First-principles data

antifluorite Mg<sub>2</sub>Si was studied in r²SCAN+D3, where its c<sub>33</sub> equals 132 GPa, its c<sub>44</sub> equals 52.7 GPa and its c<sub>66</sub> equals 52.7 GPa. As measured, it has a C44 of 46.4 GPa (300 K).
millerite (NiS) (space group R3m) was studied in vdW-DF3-opt2, where its lattice constant a equals 9.502 Å and its cell length c equals 3.133 Å. Measurements on NiS (R3m) find a = 9.59, c = 3.15 Å (B13 millerite).
Within r²SCAN, Mg3Al2Si3O12 (space group Ia-3d) is found to have a lattice constant a of 11.438 Å. When it is measured, a = 11.459 Å (pyrope).
Within r²SCAN+D3, orthorhombic Ag<sub>2</sub>CrO<sub>4</sub> (remark: D3 may have made this false) is found to have an E<sub>form</sub> of -1.2 eV atom⁻¹. When it is measured, the formation enthalpy is -731.74 kJ/mol (298 K).
ferroelectric LiTaO<sub>3</sub> was studied in B3LYP, where its Debye temperature T<sub>D</sub> equals 524 K. When it is measured, the Debye temperature is 452 K (diffraction, tantalum-rich crystal, X-ray Debye-Waller factor).
Within r²SCAN+rVV10 with independent particles and r²SCAN+rVV10's gap, rock-salt KBr (space group Fm-3m) (using the r2SCAN-rVV10 relaxed structure) is found to have an electronic dielectric constant of 2.70. Measurements on it find an electronic permittivity of 2.39 (rock salt).
Within optB86b-vdW, HfMo<sub>2</sub> (space group Fd-3m) is found to have a lattice constant a of 7.523 Å. In the lab, it shows a = 7.555 Å (diffraction).
ReSi (space group P2<sub>1</sub>3) (structure relaxed at the r²SCAN level) was studied in RPA, where its cohesive energy per atom equals 6.41 eV atom⁻¹.